First-principles data

ordered SrBr1.5I0.5 (space group P-6m2, No. 187); HSE06@PBE; theoretical band gap 4.18 eV
Bi7As3 (space group Cm, No. 8), -3% biaxial strain in the (010) plane; LDA (remark: doubtful); density of states within about 0.2 eV of the Fermi level 0.164 states/eV per atom
ZrSi4Ge5 (space group I-4m2); PBE (remark: without LO-TO splitting); top optical phonon 378 cm-1
PbSi3C2Ge2 (space group P3m1); rev-vdW-DF2; volume 16.8 Å³/atom
ZnGeN2 (space group P-6m2, No. 187), at 4 GPa; LDA; density of states within about 0.2 eV of the Fermi level 0.301 states/eV per atom
ordered K0.5Rb0.5YCdAs2 (space group Cm, No. 8), +1.5% biaxial strain in the (001) plane; PBE; theoretical smallest direct gap 0.798 eV
Hf2Zr2N3 (space group R3m, No. 160); MACE-MPA-0 (machine-learned potential); lowest optical phonon at the zone centre (negative if imaginary) 71.96 cm⁻¹
ZrTaTi2Si4 (space group Pmmm, No. 47), at 8 GPa; optB86b-vdW; density of states within about 0.2 eV of the Fermi level 0.516 states/eV per atom
TiSiO4 (space group Cmmm, No. 65), +2% uniaxial strain along [001]; PBE; theoretical band gap 1.05 eV
SrAl2ZrO6 (space group P4/mmm, No. 123); SevenNet-l3i5 (machine-learned potential); volume 10.3 Å³/atom
sigma-phase Ta2Al, -0.5% uniaxial strain along [110]; MACE-MPA-0 (machine-learned potential); energy relative to the unstrained cell 0.308 meV/atom; uniaxial stress, positive in tension -1.143 GPa
Li4MnNi3O8 (space group R-3m, No. 166); r2SCAN; net moment 0.44 μB/atom
BiSbTe3, sheet; LDA; electron affinity 4.58 eV
CaH2O2, sheet, -3% biaxial strain in its plane; PET-OMat-S (machine-learned potential) (remark: without LO-TO splitting); top optical phonon 3817 cm-1
LiCaN (space group Pnma); GW (G0W0@PBE); theoretical smallest direct gap 2.095 eV
CoCuAl (space group F-43m, No. 216), +1% biaxial strain in the (111) plane; PBE; volume 14.3 Å³/atom
Gd3Cu3Sb4 (space group I-43d, No. 220); PBE+U; volume 22.6 Å³/atom
InOBr (space group Pmmn, No. 59), +3% uniaxial strain along [010]; HSE06@PBE; theoretical smallest direct gap 3.090 eV
InAsSTe2, two-dimensional structure; PBE (remark: doubtful); work function 4.90 eV
AlSb (space group F-43m, No. 216); PBEsol; volume 29.6 Å³/atom; vs experiment: volume = 28.86 Å³/atom (diffraction)
Hg3S2Se (space group P3m1, No. 156); PW91 (remark: doubtful); elastic constant C44 12.53 GPa; Poisson's ratio (Hill average) 0.365; longitudinal speed of sound in a polycrystal 3.025 km/s; transverse speed of sound in a polycrystal 1.395 km/s; elastic Debye temperature 153.6 K
ordered Ga0.5Al0.5As (space group P3m1, No. 156); RPBE; lowest optical phonon at the zone centre (negative if imaginary) 53.63 cm⁻¹
CoNiSi2 (space group Pmc2_1, No. 26), +3% biaxial strain in the (010) plane; r2SCAN; density of states within about 0.2 eV of the Fermi level 0.331 states/eV per atom
rock-salt GeSe; PET-MAD-S 1.6 (machine-learned potential); volume 22.4 Å³/atom; vs experiment: GeSe (Pnma): volume = 22.57 Å³/atom (diffraction)
La3Ni2 (space group R-3); PET-OMat-S (machine-learned potential); shear modulus (Hill average) 6.78 GPa; Young's modulus (Hill average) 19.33 GPa; elastic constant C11 53.19 GPa; elastic constant C12 38.77 GPa; elastic constant C13 36.53 GPa; elastic constant C33 56.77 GPa
ordered Hf0.25Ti0.75Si (space group P2_1/m, No. 11), +3% biaxial strain in the (001) plane; r2SCAN+rVV10; density of states within about 0.4 eV of the Fermi level 0.394 states/eV per atom
NaMnAs (space group P4/nmm, No. 129), +2.4% biaxial strain in the (110) plane; LDA (remark: doubtful: the gap is so narrow that the bands may be inverted); mean electron mass 1.43 m_e
Cs2LiSbCl6 (space group Fm-3m, No. 225), at 4 GPa; PBE0; theoretical band gap 4.37 eV
2H-SnS2 (space group P-3m1), +3% biaxial strain in the (0001) plane; GW (G0W0@PBE); theoretical band gap 1.66 eV; vs experiment: unstrained SnS2 (2H polytype, hexagonal layered, P-3m1): band gap = 2.25 eV (single crystal, 300 K, FTIR optical absorption)
RuMo3Si8 (space group Cmmm, No. 65); PBEsol; volume 15.0 Å³/atom
ordered In0.5Ga0.5AlO3 (space group R3, No. 146), -1.5% uniaxial strain along [11-20]; HSE06@PBE; theoretical band gap 4.52 eV
cubic BaZrO3 (space group Pm-3m), started as Pm-3m; HSE06@PBE; theoretical smallest direct gap 5.295 eV; vs experiment: smallest direct gap = 5.3 eV (cubic perovskite, Γ-Γ)